Computed values

With LDA, we obtain for WSSe (No. 164) a volume of 18.3 Å³ per atom.
With r²SCAN, we obtain for an Au-for-Pd substitution in Mg2Pd3O8 (No. 186) (substituted fraction x = 1/6) (remark: doubtful: it includes the strain energy of another functional's geometry) a substitution energy of 1.97 eV.
With PBE, we obtain for a (010)-oriented surface of monoclinic dicopper tin trisulfide (film 5.7 angstroms in thickness) a work function of 5.03 eV.
With r²SCAN, we obtain for ordered Ge0.5Si0.5O2 (No. 31) a hole mass (harmonic mean over directions) of 1.292 m_e.
Calculations on a sheet of alpha-SnSe (Pnma) (3 layers) with rev-vdW-DF2 yield an electron affinity of 3.84 eV. Experiment gives SnSe (orthorhombic (GeS-type, Pnma)) an electron affinity of 4.03 eV ((100) face, photoemission plus optical absorption).
Calculations on a (100) film of AlCu (about 9 Å thick) with PBEsol yield a work function of 4.09 eV.
Calculations on a Te-for-Sb substitution (site 1 of 4) in ordered GaAs0.2Sb0.8 (No. 160) (25% Te doping) with PBEsol yield a density of states within about 0.4 eV of the Fermi level of 0.269 states/eV per atom.
With PBE, we obtain for a (110)-oriented surface of anatase (titanium dioxide) (film 9.3 angstroms in thickness) an ionization potential of 6.68 eV. Experiment gives TiO2 (anatase, I41/amd) an ionisation energy of 7.3 eV (valence band maximum relative to vacuum).
Calculations on the (0001) surface of InGaO3 (R-3) (18.8 Å film) with PBEsol yield a mean distance to the nearest neighbour of 1.986 Å, a distance between the film's outermost nuclei of 16.70 Å and a shortest distance between two atoms of 1.919 Å.
With PBE, we obtain for TiSiN2O (No. 4) a formation energy of -1.71 eV per atom.
Calculations on a (010)-oriented surface of Pb2SnSe2Te (No. 44) (film 9.3 angstroms in thickness) with PBEsol yield an ionization potential of 4.28 eV.
Calculations on neutral interstitial Li in ordered PbS0.5Te0.5 (No. 166) (28-atom cell, μ_i = μ_i(pure element)) with WC (remark: doubtful: it includes the strain energy of another functional's geometry) yield a formation energy of -0.34 eV.
Calculations on In5Ga2AlP8 (No. 6) with PET-OMAD-S (machine-learned potential) yield a volume of 23.4 Å³ per atom.
With PBEsol, we obtain for a Zr-for-Ti substitution in HfTiC (No. 65) (substituted fraction x = 1/8) a substitution energy of 0.41 eV.
With PBEsol, we obtain for a (0001)-oriented surface of α-alumina (film 10.8 angstroms in thickness) an electron affinity of 1.75 eV. Experiment gives Al2O3 (phase not stated) an electron affinity of 1.92 eV.
With HSE06@PBE, we obtain for the (11-20) surface of ferroelectric LiTaO3 (R3c) (10.4 Å film) a calculated smallest direct gap of 5.275 eV. In the lab, bulk LiTaO3 (R3c) shows a smallest direct gap of 4.9 eV (298 K).
With PBEsol, we obtain for CsRbLiInCl6 (F-43m) a volume of 26.2 Å³ per atom.
With SevenNet-l3i5 (machine-learned potential), we obtain for LaLu3Zr4O14 (No. 166) a shear modulus (Hill average) of 82.46 GPa, a Young's modulus (Hill average) of 211.7 GPa and a highest zone-centre vibration of the computed cell of 754.0 cm⁻¹.
With PBEsol, we obtain for a S-for-C substitution in tetragonal lanthanum dicarbide (No. 139) (substituted fraction x = 1/16) a density of states within about 0.4 eV of the Fermi level of 0.311 states/eV per atom.
Calculations on the (100) surface of Al5P2As3 (I-4m2) (5.9 Å film) with r²SCAN+D4 yield a calculated smallest direct gap of 0.802 eV.
With PBE, we obtain for a (11-20)-oriented surface of WC-type vanadium nitride (film 6.9 angstroms in thickness) a mean distance to the nearest neighbour of 1.992 Å, a distance between the film's outermost nuclei of 5.295 Å and a shortest distance between two atoms of 1.908 Å.
With r²SCAN, we obtain for quartz (silica) (No. 154) a volume of 12.6 Å³ per atom. Experimentally, it has a volume of 12.57 Å³/atom (diffraction).
Calculations on an atomically thin sheet of ScSb3Se2Te4 (No. 6) (2-layer-thick film) with rev-vdW-DF2 yield a calculated smallest direct gap of 0.419 eV.
Calculations on the (110) surface of Mo (Im-3m) (6.6 Å film) with r²SCAN yield a mean distance to the nearest neighbour of 2.661 Å, a distance between the film's outermost nuclei of 4.289 Å and a shortest distance between two atoms of 2.661 Å.